Calculated properties

[r²SCAN] Ti2Ge (P-62m): mean atomic volume = 16.2 Å³ per atom
[PET-OMat-S (machine-learned potential)] LaAg5 (P6/mmm): formation energy = -0.18 eV per atom
[PBEsol] SrO3 (No. 41): low-frequency dielectric constant = 10.1
[PBEsol] Pb3Sc4O9 (No. 148): Debye temperature from elastic constants = 387.4 K
[r²SCAN] RbZn4P2Bi (No. 166): electronic density of states near the Fermi level (within about 0.2 eV) = 0.146 states/eV per atom
[HSE06] SrHgC2O6 (No. 148): mean atomic volume = 13.5 Å³ per atom
[r²SCAN] KNa3Se2 (No. 115): mean atomic volume = 29.0 Å³ per atom
[PBEsol] Re7Os (No. 187): mean atomic volume = 14.5 Å³ per atom
[rVV10] NbBrCl (No. 156) (remark: doubtful: the cells may be in different spin or electronic states, so their differences needn't come from the stated change): lowest zone-center optical phonon frequency (negative if imaginary) = 148.9 cm^-1
[r²SCAN] LaYV2O8 (No. 82): lowest zone-center optical phonon frequency (negative if imaginary) = 117.6 cm^-1, orientationally averaged electronic relative permittivity εr,∞ = 4.554, static refractive index n(0) averaged over directions = 2.134, birefringence Δn (ne − no) = -0.080
[r²SCAN] Ba2VSbO6 (Fm-3m): crystallographic density Dx = 6.795 g/cm3, mean NN distance = 2.176 Å, lattice constant a = 8.098 Å, average of the 6 shortest interatomic distances from the V site = 2.052 Å
[r²SCAN+D3(BJ)] VMoSSe3 (No. 156): mean atomic volume = 19.7 Å³ per atom
[PBEsol] wurtzite ZnTe (P63mc), +1.2% biaxial strain in the (0001) plane: calculated energy gap = 1.25 eV; vs measured: ZnTe (P63mc): band gap = 2.3 eV (nanostructure, micro-photoluminescence of single nanowires at room temperature)
[PBEsol] LaRh2B2O (No. 139) (remark: without LO-TO splitting): maximum zone-center phonon frequency (no LO-TO splitting) = 666 cm^-1
[PBEsol] HfMoGe (No. 62), (010) biaxial strain, ε = -1%: calculated energy gap = 0.00 eV
[N12] TiSi4TaC6 (No. 156), (10-10) biaxial strain, ε = -1.2% (remark: doubtful: the average over energy may be far from the value at the Fermi level itself, and can even change the other way): electronic density of states near the Fermi level (within about 0.4 eV) = 0.172 states/eV per atom